Computed values

DFT-PBEsol gives the (11-20) surface of GaAl2P3 in P3m1 (7.7 Å film) a surface energy σ of 0.94 J m⁻².

DFT-PBEsol gives a two-dimensional crystal of Bi4Sb2Te7S2 a mean NN distance of 2.905 Å, a height difference Δz between the highest and lowest atoms of 7.657 Å, a lattice parameter along the a axis of 4.232 Å, a lattice parameter b of 21.97 Å, a mean interatomic distance between tellurium and its 3 nearest neighbouring atoms of 3.087 Å and a mean interatomic distance between sulfur and its 3 nearest neighbouring atoms of 2.726 Å.

DFT-PBE gives the (110) surface of K6Cl5Br in P2/m (11.8 Å thick) an electron affinity (EA) of 1.95 eV.

PBE+rVV10L gives W substituting for Nb in Ti2NbN3 in I4/mmm (1 in 5) a density of states within about 0.4 eV of the Fermi energy of 0.433 states/eV per atom.

DFT-PBE gives a neutral Se vacancy (site 2 of 4) in Cd3ZnSe4 in P3m1 (32-atom cell) a mean outward relaxation of the nearest neighbours around the defect of -0.020 Å and a maximum host-atom displacement of 0.940 Å.

PET-OMat-S (machine-learned potential) predicts that the (010) surface of TiTa3NbC5 in Imm2 (8.9 Å thick) has a surface energy σ of 1.24 J m⁻².

DFT-PBEsol gives the (100) surface of rammelsbergite (NiAs2) in Pnnm (4.7 Å film) a density of states within about 0.2 eV of the Fermi energy of 0.637 states/eV per atom.

revPBE+D3 predicts that the (110) surface of cubic Na2S (11.6 Å thick) has an ionization potential of 4.41 eV.

DFT-PBE gives Ga substituting for Si in La2FeCoSi2 in P-4m2 (1 in 8) a lattice parameter along the a axis of 4.061 Å, a unit-cell parameter c of 7.345 Å, an average distance from the dopant site to its 4 nearest neighbors of 2.447 Å and a ΔV_atom/V_atom of 0.716 %.

rev-vdW-DF2 gives zincblende InSb a cell volume per atom of 36.6 A^3/atom. When InSb (F-43m) is measured, the volume is 34.12 Å³/atom (diffraction).

DFT-PBEsol predicts that a B_i^× center in Ti2CuAl in P4/mmm (32-atom supercell) has a density of states within about 0.4 eV of the Fermi energy of 0.964 states/eV per atom, a near-E_F spin polarization of -3.72 %, a net spin magnetisation per cell of 4.397 μB and a highest spin magnetic moment among all atomic sites of 0.335 μB.

DFT-PBE gives Ge substituting for B in a sheet of BP (1 in 16) (remark: doubtful) a vacuum work function of 4.97 eV.

DFT (r2SCAN) gives an Al_Mg center in MgCdSSe in P3m1 (1 out of 9) (remark: doubtful: it includes the strain energy of another functional's geometry) a substitutional energy of 2.16 eV.

DFT-PBEsol gives a neutral Na vacancy in NaCu2 in Fd-3m (48-atom cell) a density of states within about 0.4 eV of the Fermi energy of 0.271 states/eV per atom.

PET-OMat-S (machine-learned potential) predicts that a V_Ta^× center (site 1 of 3) in Ta5MoN6 in P-31m (pure-element reservoirs, 36-atom supercell) has a formation energy of 1.74 eV.

MACE-MPA-0+D3(BJ) (machine-learned potential) gives YNbO4 in P21 a softest optical mode frequency at q = 0 (negative if unstable) of 95.35 cm⁻¹.

DFT-PBE predicts that Ru3Rh in Imm2 has a cell volume per atom of 13.8 A^3/atom.

DFT-PBE predicts that MnFe2Pd4Ni5 in Pmm2 has a density of states within about 0.4 eV of the Fermi energy of 0.802 states/eV per atom, a near-E_F spin polarization of -43.46 % and a highest spin magnetic moment among all atomic sites of 3.497 μB.

DFT (r2SCAN) gives the (010) surface of MgCd3O4 in Amm2 (8.6 Å film) a mean NN distance of 2.031 Å, a slab thickness between the outermost nuclei of 7.305 Å and a minimum nearest-neighbour distance of 1.926 Å.

RPBE predicts that LuYIr6B4 in P6/mmm has a calculated band gap E_g of 0.00 eV.

DFT-PBEsol gives a two-dimensional crystal of W2Te3S an enthalpy of formation of -0.28 eV per atom.

DFT-PBE gives the (100) surface of SrCaTi2O6 in I-42m (8.1 Å thick) an electron affinity (EA) of 3.76 eV.

DFT-PBE gives Hg2SSe in P3m1 (remark: doubtful) an enthalpy of formation of -0.21 eV per atom.

WC gives the (010) surface of NbMo in Cmmm (11.5 Å thick) (remark: doubtful) a density of states within about 0.2 eV of the Fermi energy of 0.859 states/eV per atom.

DFT-PBEsol gives a V_Se^× center (6-fold site) in a sheet of GeSb2Se2Te2 (28-atom supercell) (remark: doubtful) an electron affinity (EA) of 5.46 eV.

DFT-PBEsol gives a Ge_P center (next to 3 Al and 1 In) in CuPt-ordered InAlP2 (1 out of 14) a substitutional energy of 1.92 eV.

DFT-PBEsol gives CdNi2O4 in Fd-3m a ρ of 6.501 g/cm3, a mean NN distance of 1.975 Å, a lattice parameter along the a axis of 8.436 Å and a mean interatomic distance between cadmium and its 4 nearest neighbouring atoms of 2.132 Å.

DFT-PBEsol predicts that Cd2ZnTe3 in Imm2 has a lattice parameter along the a axis of 4.478 Å, a lattice parameter b of 13.46 Å, a unit-cell parameter c of 6.367 Å, a ρ of 5.823 g/cm3, a mean NN distance of 2.691 Å and a minimum nearest-neighbour distance of 2.627 Å.

DFT-PBEsol gives the (11-20) surface of HfMoN2 in P-6m2 (5.9 Å film) a surface energy σ of 2.48 J m⁻².

MACE-MPA-0 (machine-learned potential) predicts that ZrMoN2 in P-6m2 (remark: doubtful: it relaxed to a cell whose proportions differ from the given one's by over 8%) has an enthalpy of formation of -0.87 eV per atom.

DFT (r2SCAN) gives a Sb_In^× center in InGaSb2 in Cm (36-atom supercell) a density of states within about 0.4 eV of the Fermi energy of 0.371 states/eV per atom.

DFT (LDA) predicts that a V_K^× center (10-fold site) in K4CdP2 in R-3m (28-atom supercell) (remark: doubtful: the moment doesn't fit the electron count, so bands are partly filled on this k-mesh) has a net spin magnetisation per cell of 0.871 μB and a highest spin magnetic moment among all atomic sites of 0.051 μB.